Calculated properties

- niobium tungsten oxide NbWO₄ (Cmmm, orthorhombic), under biaxial strain of +3% in the (001) plane: PBE longest Nb bond length in the first coordination shell 2.117 Å, ε_⊥ (normal to the (001) plane) -1.859 %
- gallium aluminum nitride Ga₂AlN₃ (C2/c, monoclinic): LDA orientationally averaged effective hole mass (harmonic average) 0.621 m_0
- Al₄Sb₃P (P4̄3m, cubic): PET-OMAD-S (machine-learned potential) empirically estimated Vickers hardness 4.460 GPa, polycrystalline longitudinal sound velocity 4.967 km s⁻¹, polycrystalline transverse sound velocity 2.744 km s⁻¹, θ_D from the mean sound velocity 304.7 K
- chromium tungsten hafnium nitride Cr₂WHfN₄ (P3m1, trigonal), under biaxial strain of -1% in the (0001) plane: PBEsol (remark: doubtful) ε_⊥ (normal to the (0001) plane) 0.502 %
- ZrO₂ (zirconium oxide) (Pnma, orthorhombic): PBEsol CBM effective mass 0.74 m_0
- Pb4P2S5Te2 (R-3m): r²SCAN+rVV10 cell volume per atom 25.1 Å³/atom
- ScInSnSiO₇ (P1, triclinic): PBEsol orientationally averaged effective hole mass (harmonic average) 2.815 m_0
- scandium gallium aluminum oxide Sc₂GaAlO₆ (P6̄m2, hexagonal), at 4 gigapascals: HSE06 calculated direct band gap 5.550 eV
- Y-Co-Ga compound YCoGa₅ (P4/mmm, tetragonal), under biaxial strain of +1.5% in the (001) plane: PBE ε_⊥ (normal to the (001) plane) -0.854 %
- MgZnO2 (R-3m), -2% uniaxial strain along [0001]: rigid-ion Morse (force field) energy relative to the unstrained structure 3.262 meV/atom, σ_uniaxial (tensile > 0) -5.558 GPa
- Sb₂Se₂Te, atomically thin sheet, isotropic in-plane strain of +1.5%: PBE average nearest-neighbour interatomic distance 2.940 Å, geometric thickness (center to center of the outermost atoms) 6.889 Å, smallest first-neighbour distance of tellurium 2.997 Å, longest Te bond length in the first coordination shell 2.997 Å
- rock-salt carborundum (Fm3̄m, cubic): PBE (remark: doubtful: it includes the strain energy of another functional's geometry) enthalpy of formation 0.50 eV/atom [experimental value: SiC (F-43m): formation enthalpy -73.1 kJ/mol (give or take 0.033, at 298 K)]
- PtNi₃Ge₂Si₂ (Pm, monoclinic): PET-OMat-S (machine-learned potential) lowest zone-centre optic mode frequency (negative when imaginary) 92.85 cm-1
- KCuO (I4/mmm): RPBE (remark: doubtful: it includes the strain energy of another functional's geometry) enthalpy of formation -0.96 eV/atom
- ZrOSe (P4̄m2, tetragonal): HSE06@PBE calculated direct band gap 1.903 eV
- In4NPAs2 (R3m), -4.5% uniaxial strain along [0001]: LAK N(E) within ~0.2 eV of E_F 0.046 states/eV per atom
- zinc-blende SiGe, +1% equibiaxial strain in (001), other strain components zero: r²SCAN calculated band gap E_g 0.69 eV [experimental value: Si0.5Ge0.5 (alloy, amorphous): optical gap 1.45 eV (film, hydrogenated a-Si,Ge:H, about 50 at.% Ge, glow discharge, Tauc plot)]
- In₂CO (P3m1, trigonal): SevenNet-l3i5 (machine-learned potential) lowest zone-centre optic mode frequency (negative when imaginary) 83.73 cm-1
- cubic perovskite AgMgF₃, keeping the NaMgF₃ lattice: PBEsol polycrystalline Poisson's ratio ν (Hill average) 0.308, polycrystalline longitudinal sound velocity 5.238 km s⁻¹, polycrystalline transverse sound velocity 2.759 km s⁻¹, θ_D from the mean sound velocity 401.6 K
- K₄Br₃Cl (Im3̄m, cubic): LDA calculated direct band gap 3.919 eV
- MoSSe, atomically thin sheet: HSE06@PBE calculated band gap E_g 2.26 eV
- Cu-Co-Ni-Sn compound Cu₄CoNiSn₂ (Amm2, orthorhombic), -1.2% uniaxial deformation along [001]: PBE unit-cell parameter a 4.338 Å, lattice parameter b 5.371 Å, c-axis length 9.478 Å, calculated density 9.162 g/cc, average nearest-neighbour interatomic distance 2.580 Å, smallest first-neighbour distance of copper 2.529 Å
- α-cristobalite silicon dioxide, -1.5% uniaxial deformation along [001]: PBE energy relative to the unstrained structure 0.805 meV/atom, σ_uniaxial (tensile > 0) -0.684 GPa
- elpasolite Cs₂NaScBr₆: HSE06 calculated direct band gap 4.624 eV
- potassium tin telluride K₄SnTe₄ (P4̄3m, cubic): PW91 (remark: doubtful) CBM effective mass 0.47 m_0
- Zr2GeO3 (P-6m2): PBE N(E) within ~0.2 eV of E_F 0.521 states/eV per atom
- indium aluminum nitride In₆AlN₇ (I4̄m2, tetragonal): LDA cell volume per atom 14.3 Å³/atom
- PbZrO₃ (lead zirconium oxide) (Amm2, orthorhombic), -2% uniaxial deformation along [010]: PBE calculated direct band gap 2.908 eV
- CSiO4 (I-4): PBE+U cell volume per atom 10.4 Å³/atom
- CuAu-ordered Ga2PAs (P-4m2): PET-OMAD-S (machine-learned potential) cell volume per atom 21.4 Å³/atom
- MgIrAs2 (R3m): PBE N(E) within ~0.2 eV of E_F 0.535 states/eV per atom, average v_F 4.735 10⁵ m/s
- InS (indium(II) sulfide), atomically thin sheet: PBEsol+D3(BJ) (remark: doubtful) orientationally averaged effective hole mass (harmonic average) 3.491 m_0